GaP, Zn interstitial, q = +2, without phonon-carrier scattering by PBEsol (partly with r2SCAN force constants) + T-matrix and Boltzmann transport (remark: the same calculation in r2SCAN missed its lab check on dopants that give free carriers; the defect's scattering is probably a little low) → critical defect concentration for a 10% drop in κL at room temperature 2.3e+18 cm^-3, critical defect concentration for a 50% drop in κL at room temperature 4.5e+19 cm^-3
GeCl4 + SiH4 → GeCl3SiH3 + HCl (silylation, gas phase) by transition-state theory with Eckart tunneling on ωB97M-V//ωB97X-D3(BJ) (remark: not checked against measurements) → decadic logarithm of the reaction rate constant in cm³ per molecule per second at 100 °C in the high-pressure limit -46.7, decadic logarithm of the reaction rate constant in cm³ per molecule per second at 200 °C in the high-pressure limit -39.5, decadic logarithm of the reaction rate constant in cm³ per molecule per second at 300 °C in the high-pressure limit -34.7, decadic logarithm of the reaction rate constant in cm³ per molecule per second at 400 °C in the high-pressure limit -31.3
Mg at the (530)[001] Σ17 symmetric tilt GB in bcc Mo, area per solute atom of 0.87 nm² by RPBE (remark: only its sign in r2SCAN was checked against measurements) → Rice-Wang strengthening energy per solute atom (positive = strengthening, negative = embrittling), solute in its most stable site on either fracture surface -1.70 eV
gas-phase reaction Ru(cymene) + Si(OH)(NH2)3 → RuH(OSi(NH2)3)(cymene), second reactant: a molecular model of a silanol on nitride; surface modeled: silicon nitride; cymene: p-cymene by transition-state theory with Eckart tunneling on PBE0-D3(BJ)//ωB97X-D3(BJ) (ωB97X-V for some structures) (remark: not checked against measurements; another of the model's groups binds in the highest saddle, which may lie too low; needs a change of spin, so may be far slower; overstated, as the saddle lies below the reactants) → log₁₀ k∞ at 100 °C (singlet PES, k∞ in cm³ molec⁻¹ s⁻¹) -9.6, log₁₀ k∞ at 200 °C (singlet PES, k∞ in cm³ molec⁻¹ s⁻¹) -9.6, log₁₀ k∞ at 300 °C (singlet PES, k∞ in cm³ molec⁻¹ s⁻¹) -10.5, log₁₀ k∞ at 400 °C (singlet PES, k∞ in cm³ molec⁻¹ s⁻¹) -11.6
polar orthorhombic (Pca21) ZrO2, (111) film at -1% in-plane biaxial strain, single-domain switching via the tetragonal structure by r²SCAN (remark: not checked against measurements) → polarisation switching barrier 39.2 meV per formula unit, Ps = ΔP/2 along the c axis 54.1 μC/cm2
orthorhombic Hf0.5Zr0.5O2(100) film on an amorphous SiO2 substrate, Hf atom (bonded to 7 O at 2.05 to 2.27 Å; 2.7 Å from the defect's centre; 4.0 Å into the orthorhombic Hf0.5Zr0.5O2 from the interface) at interstitial H (charge +1; 4.0 Å into the orthorhombic Hf0.5Zr0.5O2 from the interface) in a stack by PBEsol ΔSCF on HSE06 geometries (remark: atoms' shifts narrowly missed their lab check; one small model of the interface; the alloy is an ordered stand-in; the frozen core made Hf's shifts 21% too large in test molecules) → core-level Hf 4f binding-energy shift (relative to the mean line inside the orthorhombic Hf0.5Zr0.5O2 without the defect) 0.17 eV, initial-state part of the Hf 4f shift (relative to the mean line inside the orthorhombic Hf0.5Zr0.5O2 without the defect) 0.16 eV, final-state contribution to the Hf 4f core-level shift relative to the average line inside defect-free orthorhombic Hf0.5Zr0.5O2 0.01 eV
NiSi (space group Pmmn), with lattice parameters ordered a < b by GGA-PBEsol → lattice parameter a 2.9514 Å, unit-cell edge length b 3.276 Å, cell length c 4.6738 Å [experimental value: a = 3.021 Å (synchrotron powder XRD, on the paper's own axes)]
aqueous cleavage of the P-O bond of [P(O)(OH)2-OP(O)2(OH)]⁻ by water, +3 explicit H2O, pure H2O, direct, no adduct by ωB97M-V/C-PCM//B3LYP-D4 (remark: this method missed its lab check) → Gibbs free energy barrier at 25 °C (largest rise from the reactants or any preceding minimum) 130.4 kJ mol⁻¹, lg(k/s⁻¹) per bond from Eyring theory in pure H2O at 25 °C -10.1
monoclinic HfO2, N–Al complex (N_O–Al_Hf), charge -1, spin 1/2, on the O site with 3 Hf at a mean 2.08 Å, about C1 symmetry, nucleus: O with 1 Al at 1.85 Å and 2 Hf at 2.02 to 2.12 Å, 2.73 Å from the atom with the most spin by PBEsol on HSE06 geometries (remark: this charge is never the stable one) → isotropic hyperfine interaction with the oxygen-17 nucleus -5.72 MHz, ¹⁷O axial hyperfine parameter b with A∥ = a + 2b -3.96 MHz, ¹⁷O nuclear quadrupole coupling e²Qq/h -0.77 MHz, local spin population from Voronoi analysis 0.024 electrons
Ag (space group Fm-3m), free-standing 0.44 nm thick (110) film, 3 atomic layers, 300 K, current along [1-10] by RPBE on rescaled r2SCAN geometries (remark: not checked against measurements) → ballistic conductance per width G/W at -0.2 eV relative to the Fermi level 5.22 G₀/nm, ballistic conductance per width G/W at -0.1 eV relative to the Fermi level 5.27 G₀/nm, ballistic conductance per width G/W at +0.1 eV relative to the Fermi level 5.48 G₀/nm, ballistic conductance per width G/W at +0.2 eV relative to the Fermi level 5.33 G₀/nm
amorphous WO3 with 4.1 OH/nm² (model of the native oxide on W), reaction AcOH → OAc* + H* (by O-H scission; AcOH = acetic acid), 1.46 nm² supercell, gas pressure 10 Pa by transition-state theory on optB88-vdW//r2SCAN+rVV10 (remark: r2SCAN+rVV10 missed its lab check on sticking probabilities; a higher saddle may lie on the way; an unconfirmed saddle; one patch of a glass that a learned potential made; with estimated vibrations) → base-10 logarithm of the unimolecular rate constant from the adsorbed state in s⁻¹ at 250 °C 5.2
an O vacancy with added 2 H near the interface of amorphous HfO2 on monolayer WSe2, 2.0 Å into the amorphous HfO2 from interface 1 by HSE06+D3(BJ) (remark: one site in one model; the defect moves or rebonds away from this site; includes a wider rearrangement of the stack; a lower structure may be missing; the passivant doesn't stay bonded at the defect; a nearby site is lower; a lower state of another sort isn't counted; an unsure charge correction; not checked against measurements) → binding energy (positive if bound) relative to 2 separate atoms of interstitial H 5.3 Å into the amorphous HfO2 (Fermi level at the VBM of monolayer WSe2) 0.45 eV
the aqueous cleavage of the Ga-N bond of Ga(OH)2(H2O)-NHGa(OH)2(H2O) (a cluster model of GaN) by OH⁻, 3 further explicit waters, etchant at 1 mol/L, hydrolysis by r2SCAN-D4/SMD//B3LYP-D4 (remark: this method missed its lab check; includes the metal's uptake of water; the metal may hold too few waters; forms with a further bridge, which can be much lower, were left out) → ΔG(separated reactants → reactant complex) at 25 °C -57.1 kJ mol⁻¹, ΔG‡ (Ga–N cleavage, 25 °C, vs. separated reactants) 3.3 kJ mol⁻¹, relative Gibbs energy of the post-reaction complex (25 °C, separated reactants as zero) -63.8 kJ mol⁻¹
splitting of the silicon–nitrogen bond of Si(NH2)2-NH in the Si(NH2)2NH(SiH2NH)3 ring, a molecular model of silicon nitride, on reaction with HF in water, 3 added explicit waters, c(etchant) = 1 mol/L, along the associative path by PBE0-D3(BJ)/SMD//B3LYP-D4 (remark: this method missed its lab check) → relative Gibbs energy of the post-reaction complex (25 °C, separated reactants as zero) -65.7 kJ mol⁻¹
ordered Hf0.5Zr0.5O2 (space group P-1), W at the Hf position, alloy with ordered site occupancies by r2SCAN with HSE06 band edges (remark: spin-orbit coupling matters here, and is left out; less sure for a partly filled d or f shell; a charge may not be stable; the carriers may be the host's own; the host's gap may be too narrow) → (−/2−) level relative to the valence band maximum 5.15 eV, (−/2−) level's depth below the conduction band minimum 0.23 eV
3R-MoS2 (space group R3m), La at the Mo position by G₀W₀@r2SCAN + r2SCAN+rVV10 relaxation energies (remark: less sure for a partly filled d or f shell; a charge may not be stable; not converged with the cell's size; not checked against measurements) → (2−/3−) level relative to the valence band maximum 1.23 eV
gas-phase EI fragmentation B2Br4 + e⁻ → [BBr2]⁺ + BBr2 + 2e⁻, parent molecule: diboron tetrabromide by ωB97M-V//ωB97X-D3(BJ) (remark: not checked against measurements) → thermochemical onset at 0 K 11.45 eV
F adsorbed on clean diamond C(100)-2×1 with unbuckled dimers, 23.7 atoms/nm², lateral cell area of 1.01 nm² by HSE06//r2SCAN+rVV10 (remark: a rebuilt layer, which a real surface needn't reach; r2SCAN+rVV10 missed its lab check on level shifts; r2SCAN+rVV10's magnetism here may be an artefact) → shift of the vacuum level from the unmodified surface, relative to the potential deep in the slab 1.93 eV
InGaZnO4 in a low-density amorphous state at 4.75 g/cm³, Ga atom (bonded to 4 O at 1.79 to 1.86 Å), melt-quench model no. 7, without defects by LAK on r2SCAN geometries (remark: such values missed their lab check; a learned potential made the glass) → ⁷¹Ga NMR quadrupolar coupling parameter C_Q -9.1 MHz
wz-AlN:Zn,Zr with 8.33% Zn and 8.33% Zr as percentages of all cation sites, (0001) film, in-plane biaxial strain +2%, a single quasi-random Al40Zn4Zr4N48 configuration by r2SCAN+rVV10 (remark: not checked against measurements) → c-axis longitudinal speed of sound under open-circuit conditions 9.23 km/s
a shorted capacitor of polar (Pca21) HfO2 (001) between LaO-ended LaNiO3(001) electrodes, 8 cation planes thick, cubic perovskite LaNiO3 strained to fit the film, abrupt single-domain model, polarization counted from cubic fluorite, at the interface that the polarization points toward by r2SCAN+rVV10 (remark: not checked against measurements; the electrode is strained by up to 6.6%; an electrode reconstructed) → number of contacts per unit area between film Hf and electrode O atoms 15.3 per nm², shortest contact distance between film Hf and electrode O atoms 2.11 Å, ⟨d⟩ of Hf(film)–O(electrode) contacts 2.12 Å, number of contacts per unit area between film O and electrode La atoms 15.3 per nm², shortest contact distance between film O and electrode La atoms 2.47 Å, ⟨d⟩ of O(film)–La(electrode) contacts 2.49 Å
non-crystalline SiO2 with 4.1 surface OH groups per square nanometer, NH3 adsorbed on a full inhibitor layer of acetic acid (bound by AcOH + OH* → C2H3O2* + H2O; 3.4 per nm²), lateral cell area: 1.45 nm² by HSE06-D3(BJ)//r2SCAN+rVV10 (remark: r2SCAN+rVV10 missed its lab check on layers' densities and losses; one patch of a glass that a learned potential made; the slab has a lower form) → molecular adsorption energy (negative if bound) -0.50 eV
amorphous In-Ga-Zn oxide (In:Ga:Zn = 1:1:4), H atom (of a hydroxyl; nearest O at 0.991 and 1.81 Å; its O has Zn at 2.04 Å (which has 5 O), Zn at 2.05 Å (4 O), In at 2.14 Å (5 O)) at interstitial H (charge +1; as a hydroxyl; nearest metals In at 2.5 Å, Zn at 2.5 Å, Zn at 2.5 Å, Zn at 2.7 Å and In at 2.8 Å) by HSE06 on r2SCAN geometries (remark: such values missed their lab check, which had only other elements; a learned potential made the glass; includes a lasting rearrangement of the glass) → ²H quadrupolar coupling constant (C_Q) 0.217 MHz, η (EFG) 0.08
SiF3N(CH3)2* decomposition to N(CH3)2* + SiF3* on an Ni-terminated δ-Ni2Si(100) slab with axes labelled so that b < a < c by optB88-vdW//rev-vdW-DF2 (remark: not checked against measurements) → reaction energy relative to isolated adsorbed species, without coadsorbate interactions -0.08 eV